{"formula": "SrCaZrFeO₆", "sg": "No. 216", "xc": "DFT (PBEsol)", "density of electronic states g(E) within roughly 0.2 eV on either side of the Fermi level [states/eV per atom]": 0.348, "spin polarization near the Fermi level [%]": -100, "highest spin moment of any atom [Bohr magnetons]": 1.692}
{"formula": "Mg₃Al₂N₄", "sg": "No. 15", "case": "-2.25% equibiaxial strain in (010)", "xc": "DFT (PBEsol)", "calculated direct gap E_g,dir [eV]": 2.910}
{"formula": "NbP", "sg": "No. 109", "case": "-3% equibiaxial strain in (110)", "xc": "DFT (PBEsol)", "remark": "without LO-TO splitting", "top zone-centre optical mode [cm⁻¹]": 433, "measured": "unstrained NbP (I41md): highest zone-centre phonon = 391 cm⁻¹ (single crystal, Raman at room temperature)"}
{"formula": "RbFeMo2O8", "sg": "P-3m1", "xc": "DFT-LDA", "atomic volume [A^3/atom]": 15.5}
{"formula": "TiGe₃O₈", "sg": "No. 71", "case": "lattice parameters set to TiSi₃O₈ values", "xc": "DFT (PBE)", "calculated E_gap [eV]": 2.03}
{"formula": "BiTeCl", "sg": "P63mc", "case": "+1.5% biaxial strain in the (0001) plane", "xc": "HSE06@PBE", "calculated E_gap [eV]": 1.55, "measured": "BiTeCl (P63mc): band gap = 0.77 eV (an absorption edge that doping may raise slightly, at 5 K, by infrared transmission, on thin flakes)"}
{"formula": "SnS₂", "case": "freestanding sheet, both in-plane lattice constants changed by +0.75%", "xc": "DFT (PBE)", "ionisation energy [eV]": 6.86}
{"formula": "10H-SiC", "sg": "P3m1", "case": "-2.4% uniaxial strain along [0001]", "xc": "GFN1-xTB (tight binding)", "atomic volume [A^3/atom]": 11.1, "measured": "unstrained SiC (P3m1): volume = 10.34 Å³/atom (diffraction)"}
{"formula": "ScSbSe₂Te", "case": "freestanding sheet, both in-plane lattice constants changed by +0.5%", "xc": "DFT (PBE)", "calculated E_gap [eV]": 0.69}
{"formula": "ordered Ga₀.₅Al₀.₅N", "sg": "No. 156", "case": "uniaxial [11̄00] strain of -2%", "xc": "PET-MAD-S 1.6 (machine-learned potential)", "atomic volume [A^3/atom]": 10.8}
{"formula": "TiO₂", "sg": "No. 227", "case": "+2.4% (001) biaxial strain, out-of-plane dimension fixed", "xc": "LAK", "electron effective mass m* [m0]": 1.06, "measured": "unstrained TiO2 (anatase, I41/amd): electron mass = 1 m_e (approximate)"}
{"formula": "ordered CdTe₀.₅Se₀.₅", "sg": "No. 115", "case": "-1.2% equibiaxial strain in (110)", "xc": "r2SCAN meta-GGA", "atomic volume [A^3/atom]": 31.7}
{"formula": "Zr2HF", "sg": "P-4m2", "case": "at 6 GPa", "xc": "PET-OMat-S (machine-learned potential)", "atomic volume [A^3/atom]": 13.7}
{"formula": "La₂Sc₂InGa₂N₇", "sg": "No. 44", "case": "lattice parameters set to Y₂Sc₂InGa₂N₇ values", "xc": "DFT (PBEsol)", "calculated direct gap E_g,dir [eV]": 0.358}
{"formula": "ordered W₀.₅Mo₀.₅S₂", "case": "freestanding sheet", "xc": "DFT (PBE)", "conduction band minimum below the vacuum level [eV]": 4.12}
{"formula": "half-Heusler MgAuSn", "xc": "DFT (PBEsol)", "heat of formation [eV per atom]": -0.49}
{"formula": "TaTi₃Si₄", "sg": "No. 47", "case": "uniaxial [001] strain of -2%", "xc": "DFT (PBE)", "density of electronic states g(E) within roughly 0.2 eV on either side of the Fermi level [states/eV per atom]": 0.598}
{"formula": "spinel Sn3N4", "sg": "Fd-3m", "case": "at 3 GPa", "xc": "HSE06@PBE", "calculated direct gap E_g,dir [eV]": 1.715, "measured": "Sn3N4 (γ, spinel, Fd-3m) at ambient pressure: band gap = 1.55 eV"}
{"formula": "SrHfO₃", "sg": "No. 127", "case": "uniaxial [110] strain of -1.5%", "xc": "DFT (PBEsol)", "atomic volume [A^3/atom]": 13.3}
{"formula": "PbBi₂Se₄", "case": "freestanding sheet", "xc": "HSE06+D3(BJ)", "calculated E_gap [eV]": 1.31}
{"formula": "CrI₂", "sg": "No. 4", "case": "uniaxial [100] strain of -2%", "xc": "DFT-LDA", "net spin moment [Bohr magnetons per atom]": 0.00}
{"formula": "PbZnSe₂", "sg": "No. 166", "xc": "DFT (PBEsol)", "density of electronic states g(E) within roughly 0.2 eV on either side of the Fermi level [states/eV per atom]": 0.058}
{"formula": "MnAu", "sg": "No. 12", "case": "-0.5% equibiaxial strain in (100)", "xc": "rSCAN", "density of electronic states g(E) within roughly 0.4 eV on either side of the Fermi level [states/eV per atom]": 0.490, "highest spin moment of any atom [Bohr magnetons]": 3.977, "measured": "unstrained MnAu (phase not stated): ordered moment = 4.6 μB (for Mn, neutron diffraction)"}
{"formula": "TaMoCo₂", "sg": "No. 65", "case": "shear strain of +3.6% between the [001] and [100] directions", "xc": "revTPSS", "strain energy per atom [meV atom⁻¹]": 1.565, "shear stress [GPa]": 1.014}
{"formula": "ZrMoN₂", "sg": "No. 164", "xc": "revTPSS", "remark": "doubtful: it includes the strain energy of another functional's geometry", "heat of formation [eV per atom]": -0.90}
{"formula": "TiCu", "sg": "P-6m2", "case": "at 10 GPa", "xc": "DFT (PBEsol)", "density of electronic states g(E) within roughly 0.2 eV on either side of the Fermi level [states/eV per atom]": 0.946, "⟨v_F⟩ [10⁵ m/s]": 3.200}
{"formula": "PtPdSi₂", "sg": "No. 31", "xc": "DFT (PBEsol)", "d_max from Si to its first coordination shell [Å]": 2.824}
{"formula": "ordered Hf₀.₅Zr₀.₅SSe", "sg": "No. 5", "case": "C2 ordering, 67% unlike pairs", "xc": "HSE06@PBE", "calculated E_gap [eV]": 2.74}
{"formula": "NbTe4", "sg": "P4/mcc", "xc": "MACE-MPA-0 (machine-learned potential)", "Voigt–Reuss–Hill shear modulus [GPa]": 25.81, "isotropic Young's modulus in the Voigt–Reuss–Hill (VRH) scheme [GPa]": 64.60, "C11 [GPa]": 91.95, "C12 [GPa]": 31.82, "C13 [GPa]": 18.66, "C33 [GPa]": 73.26}
{"formula": "GaN₅O₁₄", "sg": "No. 82", "case": "+1.5% equibiaxial strain in (001)", "xc": "r2SCAN+D3(BJ)", "strain energy per atom [meV atom⁻¹]": -0.105, "average in-plane normal stress (+ tensile, − compressive) [GPa]": 0.349}
{"formula": "ordered AuGa₁.₇₅Al₀.₂₅", "sg": "No. 38", "xc": "rSCAN", "density of electronic states g(E) within roughly 0.4 eV on either side of the Fermi level [states/eV per atom]": 0.272}
{"formula": "NaLi5Mn3F18", "sg": "C2", "xc": "PBE+U", "net spin moment [Bohr magnetons per atom]": 0.33}